Computed values

When FeHfBa2O6 [Fm-3m] is calculated with PET-OMat-S (machine-learned potential), the volume is 14.1 Å³ per atom.
When ordered CsSbS0.5Se1.5 [P1] is calculated with GGA-PBEsol, the volume is 38.7 Å³ per atom.
When Sr6SiGeO2 [Imm2] is calculated with rev-vdW-DF2, the volume is 26.0 Å³ per atom.
When BTe [P-3m1] is calculated with rVV10, the volume is 21.5 Å³ per atom.
When beta-PbO2 [P42/mnm] is calculated with r2SCAN+rVV10, the volume is 14.2 Å³ per atom. In experiments on PbO2 (P42/mnm), the volume is 13.87 Å³/atom (diffraction).
We ran vdW-DF2 on Ag2AcBS4 [I222] and found that its volume is 22.1 Å³ per atom.
We ran GGA-PBEsol on Sr4MgCdP2As2 [Pm] and found that its volume is 27.4 Å³ per atom.
When ZrAl2 [P6/mmm] (-3% uniaxial strain along [1-100]) is calculated with vdW-DF3-opt2, the volume is 17.6 Å³ per atom.
When LaSbO4 [I41/a] is calculated with HSE, the volume is 14.3 Å³ per atom.
When ordered Cd0.5Zn0.5Se [Pmc21] is calculated with LDA, the volume is 24.1 Å³ per atom.
We ran GFN1-xTB (tight binding) on ordered Ga0.25Al0.75As0.75Sb0.25 [P3m1] (ε_biax = -2.4% in the (0001) plane) and found that its volume is 22.4 Å³ per atom.
When AlYSe3 [P3m1] is calculated with rev-vdW-DF2, the volume is 26.7 Å³ per atom.
When rock-salt CaO [Fm-3m] is calculated with r²SCAN, the volume is 13.9 Å³ per atom. Measurements on it find a volume of 13.91 Å³/atom (diffraction).
We ran PET-OMAD-S (machine-learned potential) on Ga4BP4Sb [R3m] (at p = 9 GPa) and found that its volume is 17.9 Å³ per atom.
When MgLaPdAg [R3m] is calculated with SevenNet-0 (machine-learned potential), the volume is 23.1 Å³ per atom.
When GaAu3Ca2 [Pmm2] is calculated with r²SCAN, the volume is 22.2 Å³ per atom.
We ran GGA-PBEsol on AlCdSiN3 [P21] (ε_biax = +3% in the (100) plane) and found that its volume is 11.8 Å³ per atom.
When Ge2BiGaTe5 [Cm] is calculated with GGA-PBEsol, the volume is 30.1 Å³ per atom.
We ran PBEsol+D3 on PbZn3Te2Se2 [Cmm2] and found that its volume is 26.3 Å³ per atom.
When AsP [P-3m1] (at 2 GPa) is calculated with r2SCAN+D3(BJ), the volume is 20.7 Å³ per atom.
We ran r²SCAN on Cu2CaSiS2Se2 [Fmm2] and found that its volume is 21.1 Å³ per atom.
We ran r²SCAN on AlGaB2As3P [Pm] and found that its volume is 17.6 Å³ per atom.
We ran r2SCAN+rVV10 on Ga2Fe2S5 [P-3m1] (uniaxially strained by +2.4% along [11-20]) (remark: not the ground state) and found that its volume is 19.2 Å³ per atom.
We ran vdW-DF-cx on Pd2PtMg [P4/mmm] (ε_biax = +2% in the (001) plane) and found that its volume is 15.2 Å³ per atom.
When Cu3As [P6322] is calculated with GGA-PBEsol, the volume is 14.6 Å³ per atom. Experimentally, Cu3As (P-3c1) has a volume of 13.48 Å³/atom (diffraction).
When AlCo2Ta [Fm-3m] (ε_biax = -2.25% in the (001) plane) is calculated with r2SCAN+rVV10, the volume is 12.6 Å³ per atom.
We ran LDA on SnCdAg2S4 [I-42m] and found that its volume is 23.3 Å³ per atom.
When RuMo2Ti [Immm] is calculated with optB88-vdW, the volume is 15.2 Å³ per atom.
When stannite-type SnZnAg2S4 is calculated with PET-MAD-S 1.6 (machine-learned potential), the volume is 22.9 Å³ per atom.
We ran mBEEF on ordered Ga0.5Al0.5O [R-3m] (uniaxially strained by -2.4% along [1-100]) and found that its volume is 10.2 Å³ per atom.
We ran HSE on Ni2Ti [Cmcm] (uniaxially strained by +1% along [010]) and found that its volume is 12.1 Å³ per atom.
We ran r2SCAN+rVV10 on Ti2ZrSSe5 [Cm] and found that its volume is 22.8 Å³ per atom.